We ran r2SCAN meta-GGA on Fe2Pd (space group Fd-3m) and found that its maximum magnetic moment on an individual atom is 2.91 Bohr magnetons, its volume magnetization μ0M is 1.77 T, its magnitude of the spin polarization at the Fermi level is 53 % and its E(lowest non-FM order) − E(FM) is 184 meV per magnetic atom.

We ran r2SCAN meta-GGA on YFe6Ga6 (space group Immm) and found that its maximum magnetic moment on an individual atom is 2.47 Bohr magnetons, its volume magnetization μ0M is 0.83 T, its magnitude of the spin polarization at the Fermi level is 46 % and its E(lowest non-FM order) − E(FM) is 8 meV per magnetic atom. Measurements on YFe6Ga6 (alloy, I4/mmm) find an ordered moment of 1.68 μB (for Fe, 15 K, neutron powder diffraction) and a saturation moment per atom of 0.6615 μB (magnetization).

When Gd2Mo4O15 (space group P-1) is calculated with r2SCAN+U (remark: the magnetic order is undecided), the maximum magnetic moment on an individual atom is 6.88 Bohr magnetons, the volume magnetization μ0M is 0.00 T and the E(lowest non-FM order) − E(FM) is 0.0 meV per magnetic atom.

When Ba8Bi4O3 (space group C2) is calculated with r2SCAN+rVV10, the maximum magnetic moment on an individual atom is 0.02 Bohr magnetons, the volume magnetization μ0M is 0.02 T and the magnitude of the spin polarization at the Fermi level is 17 %.

When NiCrTe4 (space group C2/m) is calculated with r2SCAN meta-GGA, the maximum magnetic moment on an individual atom is 2.96 Bohr magnetons, the volume magnetization μ0M is 0.00 T, the magnitude of the spin polarization at the Fermi level is 0.00 % and the E(lowest non-FM order) − E(FM) is -32 meV per magnetic atom.

We ran r2SCAN meta-GGA on Sc4FeAl3 (space group P4/mmm) (remark: the magnetic order is undecided) and found that its maximum magnetic moment on an individual atom is 2.25 Bohr magnetons, its volume magnetization μ0M is 0.08 T, its magnitude of the spin polarization at the Fermi level is 17 % and its E(lowest non-FM order) − E(FM) is 2 meV per magnetic atom.

When Cu3GaS4 (space group I-42m) is calculated with HSE06 hybrid DFT, the maximum magnetic moment on an individual atom is 0.24 Bohr magnetons and the volume magnetization μ0M is 0.12 T.

We ran r2SCAN meta-GGA on HoFeC2 (space group Amm2) (remark: 4f moments left out) and found that its maximum magnetic moment on an individual atom is 1.65 Bohr magnetons, its volume magnetization μ0M is 0.00 T, its magnitude of the spin polarization at the Fermi level is 0.00 % and its E(lowest non-FM order) − E(FM) is -12 meV per magnetic atom.

When Sr5Cr5O14 (space group Cm) is calculated with r2SCAN+U, the maximum magnetic moment on an individual atom is 2.29 Bohr magnetons, the volume magnetization μ0M is 0.00 T, the magnitude of the spin polarization at the Fermi level is 99 % and the E(lowest non-FM order) − E(FM) is -65 meV per magnetic atom.

We ran r2SCAN meta-GGA on CrGa2 (space group P4/mmm) and found that its maximum magnetic moment on an individual atom is 2.68 Bohr magnetons, its volume magnetization μ0M is 0.00 T, its magnitude of the spin polarization at the Fermi level is 0.00 % and its E(lowest non-FM order) − E(FM) is -187 meV per magnetic atom.

We ran r2SCAN meta-GGA on CoNiPt2 (space group P4/mmm) and found that its maximum magnetic moment on an individual atom is 2.19 Bohr magnetons, its volume magnetization μ0M is 0.82 T, its magnitude of the spin polarization at the Fermi level is 68 % and its E(lowest non-FM order) − E(FM) is 34 meV per magnetic atom.

When DyCo4B (space group P6/mmm) is calculated with r2SCAN meta-GGA (remark: 4f moments left out; the magnetic order is undecided), the maximum magnetic moment on an individual atom is 1.91 Bohr magnetons, the volume magnetization μ0M is 0.71 T and the magnitude of the spin polarization at the Fermi level is 29 %. Experiment gives it a saturation moment per atom of 1.03 μB (CeCo4B type, 4.2 K).

We ran r2SCAN meta-GGA on Sc2WC2 (space group C2/m) (remark: the magnetic order is undecided) and found that its maximum magnetic moment on an individual atom is 0.10 Bohr magnetons, its volume magnetization μ0M is 0.06 T and its magnitude of the spin polarization at the Fermi level is 26 %.

When Fe4Ti2O9 (space group Cc) is calculated with r2SCAN+U, the maximum magnetic moment on an individual atom is 3.91 Bohr magnetons, the volume magnetization μ0M is 0.00 T and the E(lowest non-FM order) − E(FM) is -71 meV per magnetic atom.

When FeCo3Al2 (space group P-3m1) is calculated with r2SCAN+rVV10, the maximum magnetic moment on an individual atom is 2.89 Bohr magnetons, the volume magnetization μ0M is 0.88 T, the magnitude of the spin polarization at the Fermi level is 38 % and the E(lowest non-FM order) − E(FM) is 61 meV per magnetic atom.

When Mn2InCr3Se8 (space group R-3m) is calculated with HSE06 hybrid DFT, the maximum magnetic moment on an individual atom is 4.39 Bohr magnetons, the volume magnetization μ0M is 0.70 T and the E(lowest non-FM order) − E(FM) is 5 meV per magnetic atom.